Simulation summary

In5AlP4As2 [P3m1] was studied in PET-MAD-S 1.6 (machine-learned potential), where its formation energy equals -0.4 eV/atom.

Within DFT-r2SCAN, HgSn2MgTe4 [P2/m] (remark: without LO-TO splitting) is found to have a highest zone-center phonon of 187 cm-1.

Within DFT-PBEsol, AgSrBa2 [P4mm] (lattice fixed to that of Ba2SrZn) is found to have a resistivity at 300 K of 61 μΩ cm.

LiBa2CuP2 [P-6m2] was studied in DFT (LDA) (remark: doubtful: the gap is so narrow that the bands may be inverted), where its hole mass (harmonic mean over directions) equals 0.168 m_e.

GaRh2Mn [Fm-3m] ([001] axis strained by +1.5%, remaining dimensions unchanged) was studied in DFT-PBEsol (remark: without LO-TO splitting), where its highest zone-center phonon equals 235 cm-1.

AlCsSeS [Ama2] (-0.5% uniaxial deformation along [001]) was studied in DFT-r2SCAN, where its lowest optical phonon at the zone centre (negative if imaginary) equals 28.51 cm⁻¹, its mean electronic relative permittivity equals 3.182 and its long-wavelength refractive index (mean over directions) equals 1.784.

Mg2SeS [P-4m2] (periodic 1/1 multilayer) was studied in WC, where its volume equals 25 Å³/atom.

Within GLLB-SC, B4P3N [Imm2] ((010) in-plane biaxial strain of +3%) is found to have a computed band gap of 0.9 eV.

Within DFT-r2SCAN, Cd2MgS2Te [P3m1] (+4.5% biaxial strain in (0001), no Poisson relaxation) (remark: without LO-TO splitting) is found to have a highest zone-center phonon of 284 cm-1.

Within DFT-HSE06, FeB-type MnB [Pnma] ((100) in-plane biaxial strain of +1%) (remark: doubtful) is found to have an energy relative to the unstrained cell of 2.230 meV/atom and a mean in-plane stress, positive in tension of 3.958 GPa.

Cd2STe [P-4m2] (+2.4% uniaxial deformation along [100]) was studied in DFT-r2SCAN, where its energy relative to the unstrained cell equals 2.163 meV/atom and its uniaxial stress, positive in tension equals 1.037 GPa.

YIn2GaN4 [Pm] was studied in GW (G0W0 from PBEsol), where its computed smallest direct gap equals 1.516 eV.

Within DFT-HSE06, La2InCuSi2 [P-6m2] (remark: without LO-TO splitting) is found to have a highest zone-center phonon of 374 cm-1.

Cd3Se2Te [P3m1] was studied in DFT-HSE06, where its computed band gap equals 1.0 eV.

AlZrTa [Cmme] was studied in DFT-PBEsol, where its formation energy equals 0.0 eV/atom.

ScLu3B8 [P6/mmm] ((11-20) in-plane biaxial strain of +1%) was studied in DFT-r2SCAN, where its volume equals 11 Å³/atom.

Cs2CaI4 [I4/mmm] (+1.6% biaxial strain in the (001) plane, other dimensions held) was studied in DFT-HSE06, where its computed band gap equals 4.7 eV.

Sc3Ca [P-6m2] was studied in DFT-r2SCAN (remark: doubtful), where its resistivity at 300 K equals 105 μΩ cm.

W2Nb2C3 [R3m] was studied in DFT-HSE06 (remark: doubtful: it includes the strain energy of another functional's geometry), where its formation energy equals -0.3 eV/atom.

AlY3Sb4 [R3m] was studied in BLYP, where its electron effective mass equals 0.10 m_e.

Within DFT-HSE06, ZnMnNiSr [R3m] is found to have a lowest optical phonon at the zone centre (negative if imaginary) of 69.03 cm⁻¹.

Li2HfZn2In [I4/mmm] was studied in DFT-HSE06, where its formation energy equals -0.2 eV/atom.

Ag2BeIBr3 [Cm] was studied in DFT-r2SCAN, where its electron effective mass equals 0.30 m_e.

Within DFT (LDA), CO2 [P4_2/mnm] (at 4 GPa) (remark: without LO-TO splitting) is found to have a highest zone-center phonon of 2395 cm-1. Experiment gives CO2 (alpha-CO2 (cubic), Pa-3) a highest zone-centre phonon of 2344 cm⁻¹ (film, 65 K, infrared transmission spectroscopy).

Cu2TaW [P-6m2] was studied in TM, where its density of states within about 0.2 eV of the Fermi level equals 0.699 states/eV per atom and its mean Fermi velocity equals 4.439 10⁵ m/s.

Zn3Au2IrZr3 [P-62m] was studied in DFT-PBEsol, where its density of states within about 0.2 eV of the Fermi level equals 0.655 states/eV per atom, its shear modulus (Hill average) equals 53.96 GPa, its Young's modulus (Hill average) equals 144.2 GPa, its elastic constant C11 equals 253.2 GPa, its elastic constant C12 equals 112.3 GPa and its elastic constant C13 equals 124.3 GPa.

AlAgAu5 [P4/mmm] was studied in TM (remark: doubtful: it includes the strain energy of another functional's geometry), where its formation energy equals -0.1 eV/atom.

Ga2Ag2S3Te [C2] ((010) in-plane biaxial strain of -0.75%) was studied in PET-OMat-S (machine-learned potential) (remark: without LO-TO splitting), where its highest zone-center phonon equals 320 cm-1.

ZnCdSSe [Cm] was studied in DFT-PBEsol, where its formation energy equals -0.6 eV/atom.

CaHOF [Pmn21] was studied in rMS-RPBEl, where its formation energy equals -2.5 eV/atom.

Within HISS, Mg4GeSe3S2 [Cm] is found to have a computed band gap of 1.7 eV.

Within r2SCAN+D3(BJ), NaNbOCl4 [C2] (remark: without LO-TO splitting) is found to have a highest zone-center phonon of 704 cm-1.